DFT results

Compound & Symmetry & Theory & E$_{form}$ [eV atom⁻¹] & expt. \\
\hline
CaCdSe$_2$ & P$\bar{4}$m2 & r²SCAN+rVV10 & -1.33 & - \\
Ba8Ca3Nb5O24 & I4/mmm & r2SCAN meta-GGA & -3.17 & - \\
B$_6$K & Pm$\bar{3}$m & r2SCAN meta-GGA & -0.08 & - \\
In$_2$ScTe$_4$ & R$\bar{3}$m & r²SCAN+rVV10 & -0.71 & - \\
BaMg$_2$O$_3$ & Cmc2$_1$ & HSE06 hybrid DFT & -2.64 & - \\
LiHf3Se6 & P-3m1 & r²SCAN+rVV10 & -1.52 & - \\
Sc4TaRu5 & P4/mmm & r2SCAN meta-GGA & -0.62 & - \\
rock-salt ZrN & Fm-3m & DFT (PBEsol) & -1.93 & formation enthalpy = -365.3 kJ/mol (298.15 K) \\
Hf$_3$O$_8$Sr$_2$ & C2/m & HSE06 hybrid DFT & -3.46 & - \\
Cu$_2$O$_{11}$Ta$_4$ & C2/c & r2SCAN meta-GGA & -2.60 & - \\
LuO$_3$V & Pnma & r²SCAN+U & -3.25 & - \\
BaO$_6$SiTe & P312 & r2SCAN meta-GGA & -2.29 & - \\
Ba$_2$GaSn$_3$ & P3m1 & r2SCAN meta-GGA & -0.67 & - \\
ordered Ba$_{0.75}$Sr$_{0.25}$Y$_2$CuO$_5$ & Pm & r²SCAN+U & -3.06 & - \\
Li4Co3Sn3Nb2O16 & Cm & r²SCAN+U & -2.15 & - \\
Ge$_6$Rh$_7$Sc$_4$ & Im$\bar{3}$m & r2SCAN meta-GGA & -0.98 & - \\
GeLiNbO$_5$ & Pnma & r²SCAN+rVV10 & -2.46 & - \\
Ga$_3$RhSc & Pnma & r2SCAN meta-GGA & -0.65 & - \\
BaCuS$_3$Sc & Cmcm & r2SCAN meta-GGA & -1.89 & - \\
Si2Te & Cmcm & r²SCAN+D4 & 0.00 & - \\
NiAs-type CrSb & - & r2SCAN meta-GGA & -0.15 & formation enthalpy = -6 kJ/mol, or -0.031 eV per atom (give or take 0.028, at 298 K, by direct synthesis calorimetry) \\
BiCuW2O8 & P-1 & r²SCAN+rVV10 & -1.92 & - \\
Ru$_3$Si & P4/mmm & r2SCAN meta-GGA & -0.25 & - \\
Ca3Zn & Cmcm & r2SCAN meta-GGA & -0.13 & - \\
SeTaTi & P4/nmm & optB86b-vdW & -0.77 & - \\
GePtSe & Pca2$_1$ & r2SCAN meta-GGA & -0.62 & - \\
gaspéite (CNiO$_3$) & - & r²SCAN+U & -1.51 & formation enthalpy = -689.1 kJ/mol (single crystal, 298 K) \\
orthorhombic Sr2Si & Pnma & r2SCAN meta-GGA & -0.46 & formation enthalpy = -0.4115 eV/atom (powder, 298 K, Knudsen effusion mass spectrometry and weight loss) \\
Ga$_2$O$_7$Si$_2$ & P$\bar{1}$ & r2SCAN meta-GGA & -2.56 & - \\
PKU-5 (Al4B6O15) & - & HSE06 hybrid DFT & -2.78 & - \\
CSnZr$_2$ MAX phase & - & r2SCAN meta-GGA & -0.88 & - \\
GeMgSr & Pnma & r2SCAN meta-GGA & -0.63 & - \\